DFT results

| Formula | Space group | Case | Functional | Remark | Result | experiment |
|---|---|---|---|---|---|---|
| ordered Cd0.2Zn0.8S0.6Se0.4(100) surface | I-4m2, No. 119 | d_slab = 3.9 Å | vdW-DF-C09 | - | ionisation energy 5.44 eV | - |
| 3R-GaSe | - | rhodium atom occupying a gallium lattice site (Rh(Ga)) (site 1 of 2), sublattice concentration 1/14 | HISS | - | calculated widest gap in the density of states around EF 0.996 eV; calculated energy separation between the highest filled and lowest empty states 0.996 eV; M_tot per cell 2 μB; max. atomic spin moment ms 1.272 μB | undoped GaSe (R3m): band gap = 2.0 eV |
| Nb2Se | P4/nmm | - | GFN1-xTB (tight binding) | doubtful: it relaxed to a cell whose proportions differ from the given one's by over 8% | V/N 17.4 Å^3/atom | Nb2Se (C2/m): volume = 18.51 Å³/atom (diffraction) |
| AuPt3 | Cmmm, No. 65 | gallium atom occupying a gold lattice site (Ga(Au)), sublattice concentration 1/8 | MACE-MPA-0 (machine-learned potential) | - | substitutional energy -1.91 eV | - |
| CoAuCu4Sn6 | C2/m | (100) surface, 18.7 Å film | SG4 | - | density of electronic states g(E) within roughly 0.2 eV on either side of the Fermi level 0.501 states/eV per atom | - |
| Ga2AlCu2Sc | Cccm, No. 66 | - | r2SCAN meta-GGA | doubtful: the cell and its end members may not have kept one structure | ΔE_mix vs. P6/mmm ScCu2Al3 and P6/mmm ScCu2Ga3 -14.12 meV atom⁻¹ | - |
| half-Heusler TiPtGe | F-43m | Br substituting for Ge, 1 in 8 | r2SCAN meta-GGA | doubtful: the moment doesn't fit the electron count, so bands are partly filled on this k-mesh | M_tot per cell 0.751 μB; max. atomic spin moment ms 0.091 μB | - |
| Ag2HgSnS3Te | Cm | - | SevenNet-l3i5+D3(BJ) (machine-learned potential) | - | lowest zone-centre optic mode frequency (negative when imaginary) 14.24 cm^-1 | - |
| Pd5Se | C2/m | - | SevenNet-0 (machine-learned potential) | - | arithmetic mean of the Voigt and Reuss shear moduli 19.59 GPa; E_Hill 55.95 GPa; Voigt-Reuss-Hill Poisson ratio ν_VRH 0.428; longitudinal acoustic velocity (polycrystalline average) 3.819 km/s; transverse wave speed cT in a polycrystalline solid 1.358 km/s; Debye temperature derived from elastic moduli 182.6 K | - |
| Zn2Cd6S2AsSe5 | P3m1, No. 156 | two widely spaced dopants | WC | doubtful | M_tot per cell 0.002 μB; max. atomic spin moment ms 0.004 μB | - |
| ZrPbSc2O6 | R3, No. 146 | neutral scandium vacancy (V(Sc)) (site 2 of 2), 70 atoms per supercell | r2SCAN meta-GGA | doubtful: the cell isn't fully relaxed | M_tot per cell 1 μB; max. atomic spin moment ms 0.209 μB | - |
| Fe2SrNAs(100) surface | Cmcm, No. 63 | d_slab = 7.7 Å | r2SCAN meta-GGA | - | density of electronic states g(E) within roughly 0.2 eV on either side of the Fermi level 0.389 states/eV per atom; spin polarisation in the vicinity of the Fermi level -24.08 %; max. atomic spin moment ms 2.675 μB | - |
| Al6TeSe5 | - | sheet | DFT (PBEsol) | - | mixing enthalpy ΔH_mix with respect to AlTe and AlSe in the same 2D structure 5.216 meV atom⁻¹ | - |
| BiSc3YTe3 | Amm2, No. 38 | - | DFT-LDA | - | density of electronic states g(E) within roughly 0.4 eV on either side of the Fermi level 0.622 states/eV per atom; ΔE_mix vs. Cmmm Sc4BiTe3 and Cmmm Y4BiTe3 8.926 meV atom⁻¹ | - |
| GaPt6Ti | P4/mmm, No. 123 | - | SevenNet-l3i5 (machine-learned potential) | - | V/N 15.4 Å^3/atom | - |
| ZnIr3Fe2(101) surface | P4/mmm, No. 123 | d_slab = 5.2 Å | PBEsol+SOC | - | vacuum work function 4.83 eV | - |